DFT results

We ran HSE on α-AgGaO2 in R-3m (+0.75% biaxial strain in the (0001) plane) and found that its lattice constant a is 3.025 Å, its lattice constant c is 18.52 Å, its density is 7.113 g/cm³, its mean distance to the nearest neighbour is 2.030 Å, its shortest distance from Ag to its first shell of neighbours is 2.095 Å and its longest distance from Ag to its first shell of neighbours is 2.095 Å. When unstrained AgGaO2 (3-layer polytype, R-3m) is measured, a = 2.989, c = 18.523 Å (powder XRD).
We ran HSE on monoclinic BaGeAs₂O₈ in C2/m, #12 and found that its theoretical smallest direct gap is 5.168 eV.
When rhombohedral ordered Mo₀.₅W₀.₅B₂ in R-3m, #166 (0% unlike-species pairs, R-3m ordering) is calculated with r²SCAN, the formation energy is -0.39 eV per atom.
When FePd2Co2Pt4 in Cm is calculated with EAM (force field), the shear modulus (Hill average) is 69.59 GPa, the Young's modulus (Hill average) is 191.2 GPa, the Poisson's ratio (Hill average) is 0.374, the longitudinal speed of sound in a polycrystal is 4.665 km/s, the transverse speed of sound in a polycrystal is 2.093 km/s and the elastic Debye temperature is 294.8 K.
When tetragonal AlW₆Ti in P4/mmm, #123 is calculated with r²SCAN, the density of states within about 0.2 eV of the Fermi level is 0.727 states/eV per atom.
We ran GGA-PBEsol on Rb2AlF6 in P-3m1 (at 15 GPa) and found that its lattice constant a is 5.458 Å, its lattice constant c is 4.147 Å, its density is 4.841 g/cm³, its mean distance to the nearest neighbour is 1.966 Å and its mean distance from the Rb site to its 12 nearest neighbours is 2.699 Å.
When Xe in P63/mmc (-1.2% biaxial strain in the (0001) plane) is calculated with rVV10, the energy relative to the unstrained cell is 0.891 meV/atom and the mean in-plane stress, positive in tension is -0.189 GPa.
We ran PET-OMAD-S (machine-learned potential) on tetragonal PbGa₂Ir₄Sr₄Ge in I4mm, #107 and found that its shear modulus (Hill average) is 33.92 GPa, its Young's modulus (Hill average) is 81.76 GPa, its elastic constant C11 is 133.6 GPa, its elastic constant C12 is 15.51 GPa, its elastic constant C13 is 24.23 GPa and its elastic constant C33 is 53.30 GPa.
We ran rev-vdW-DF2 on Fe2Ag3Ge in P63/mmc (remark: doubtful: it includes the strain energy of another functional's geometry) and found that its formation energy is 0.57 eV per atom.
We ran SevenNet-0 (machine-learned potential) on cubic Zr₃As₄ in I-43d, #220 (under uniaxial strain of -0.8% in the [001] direction) and found that its volume is 19.6 Å³ per atom.
We ran rev-vdW-DF2 on VSnNbS6 in Cm and found that its density of states within about 0.2 eV of the Fermi level is 0.410 states/eV per atom, its spin polarisation near the Fermi level is 41.58 % and its largest spin moment on one atom is 0.603 μB.
When cubic SiTe₂ (silicon ditelluride) in Pa-3, #205 (under uniaxial strain of -0.8% in the [111] direction) is calculated with OFR2, the density of states within about 0.4 eV of the Fermi level is 0.572 states/eV per atom.
We ran r2SCAN+D3(BJ) on monoclinic C₃ClN in P2₁/m, #11 (at a pressure of 3 GPa) and found that its electron effective mass is 0.90 electron masses.
When rhombohedral ordered SnS₀.₂Te₀.₈ in R-3m, #166 ((10-10)-plane biaxial strain: +2%) is calculated with GAM, the volume is 36.3 Å³ per atom.
We ran HSE06+D3(BJ) on C2H6Cu in P21/c and found that its volume is 7.5 Å³ per atom.
When Ba2In in P-62m is calculated with r²SCAN (remark: doubtful), the density of states within about 0.2 eV of the Fermi level is 1.177 states/eV per atom.